Simulation summary

LDA gives TiSSe (P-6m2, no. 187) a V/N of 19.1 Å3/atom. PET-MAD-S 1.6 (machine-learned potential) gives zinc-blende InSb (F-43m, no. 216) (+2.4% uniaxial strain along [111]) a V/N of 35.4 Å3/atom. In experiments on unstrained InSb (F-43m), the volume is 33.98 Å³/atom (diffraction). CHGNet 0.3.0 (machine-learned potential) predicts that the Ag-Ni-Al compound AgNi2Al (F-43m, no. 216) has a V/N of 13.1 Å3/atom. PET-OMAD-S (machine-learned potential) gives rock-salt HfB (Fm-3m) a V/N of 13.8 Å3/atom.